Computed values

1. SrAgP (P63/mmc): HSE computed Eg^dir 0.879 eV
2. (11-20)-oriented Cd2ZnS2Te surface (P3m1), 10.4 Å thick film: HSE03+SOC computed Eg^dir 1.591 eV
3. La2AuP2O (C2/m), (110) surface, 4.0 Å film: HSEsol+SOC computed Eg^dir 1.949 eV
4. SnGe4Se4Te (R3m), (11-20) surface, 6.0 Å film: HSE computed Eg^dir 1.326 eV
5. (11-20)-oriented ordered PbSe0.5Te0.5 surface (R3m), 8.7 Å thick film: HSE computed Eg^dir 1.949 eV [measured: bulk PbSe0.5Te0.5 (alloy, Fm-3m): band gap 0.3 eV (300 K, optical gap)]
6. (0 1 0)-oriented Sr2HfTe4 surface (Pbam), 6.6 Å thick film: N12-SX computed Eg^dir 1.391 eV
7. ZrS2IBr (P-1), nanosheet, 1-layer-thick film: DFT-LDA computed Eg^dir 1.423 eV
8. (11-20)-oriented epsilon-In2S3 surface, 13.1 Å thick film: HSE12s computed Eg^dir 1.453 eV [measured: bulk In2S3 (β, I41/amd): smallest direct gap 2.03 eV (300 K, optical)]